DFT results

r²SCAN run on Ti2ZrMoTe8 (P2/m), sheet, 2 layers (remark: not the ground state) finished: electronic density of states near the Fermi level (within about 0.2 eV) = 0.323 states/eV per atom, highest spin moment of any atom = 1.883 μ_B
LDA run on PdRhTi4 (P4/mmm, tetragonal) finished: electronic density of states near the Fermi level (within about 0.2 eV) = 0.710 states/eV per atom
r²SCAN run on Au2Sn3 (P63/mmc), (0001) surface, 19.7 Å film (remark: doubtful) finished: electronic density of states near the Fermi level (within about 0.2 eV) = 0.382 states/eV per atom
PBEsol run on Al5Co6Ge(010) surface (Cmmm, orthorhombic), 12.0 Å thick film finished: electronic density of states near the Fermi level (within about 0.2 eV) = 0.528 states/eV per atom, highest spin moment of any atom = 0.000 μ_B
PBEsol run on FeAl (iron monoaluminide) (Imma, orthorhombic) finished: electronic density of states near the Fermi level (within about 0.2 eV) = 0.832 states/eV per atom, average v_F = 2.825 10⁵ m/s, near-E_F spin polarization = -33.37 %, highest spin moment of any atom = 1.768 μ_B [experiment: FeAl (Pm-3m): ordered moment = 0 μB (for Fe)]
PBEsol run on AgY4Zn (P4/mmm, tetragonal) finished: electronic density of states near the Fermi level (within about 0.2 eV) = 1.418 states/eV per atom
HSE06 run on CeCu2Si2, (100) thin film, thickness ~8 Å, Y replacing the outermost Ce atoms finished: electronic density of states near the Fermi level (within about 0.2 eV) = 0.454 states/eV per atom
r²SCAN run on V4Rh4Co (I4/mmm), (001) surface, 3.6 Å film finished: electronic density of states near the Fermi level (within about 0.2 eV) = 1.424 states/eV per atom
HSE06 run on B2Fe2Ho (I4/mmm, tetragonal) finished: electronic density of states near the Fermi level (within about 0.2 eV) = 0.270 states/eV per atom, near-E_F spin polarization = -32.93 %, highest spin moment of any atom = 3.988 μ_B
HISS run on Ca3Cu4Ga4(100) surface (I-43m, cubic), 11.2 Å thick film finished: electronic density of states near the Fermi level (within about 0.2 eV) = 0.492 states/eV per atom
PBEsol run on Sn2Si5C (Cm), (010) surface, 5.8 Å film finished: electronic density of states near the Fermi level (within about 0.2 eV) = 0.216 states/eV per atom
r²SCAN run on AgCu2Mg(100) surface (I-4m2, tetragonal), 9.6 Å thick film finished: electronic density of states near the Fermi level (within about 0.2 eV) = 0.382 states/eV per atom
v2-sregTM run on NaOsOCl4 (C2/m), sheet, 2 layers (remark: doubtful) finished: electronic density of states near the Fermi level (within about 0.2 eV) = 0.604 states/eV per atom, near-E_F spin polarization = -33.80 %, highest spin moment of any atom = 0.312 μ_B
PBEsol run on In4MnRh5(110) surface (P4/mmm, tetragonal), 4.5 Å thick film finished: electronic density of states near the Fermi level (within about 0.2 eV) = 0.801 states/eV per atom, near-E_F spin polarization = 9.65 %, highest spin moment of any atom = 3.640 μ_B
WC run on KP2Rh2(100) surface (I4/mmm, tetragonal), 5.8 Å thick film finished: electronic density of states near the Fermi level (within about 0.2 eV) = 0.737 states/eV per atom
HSE06 run on MoN2V(11-20) surface (P-6m2, hexagonal), 4.2 Å thick film finished: electronic density of states near the Fermi level (within about 0.2 eV) = 0.405 states/eV per atom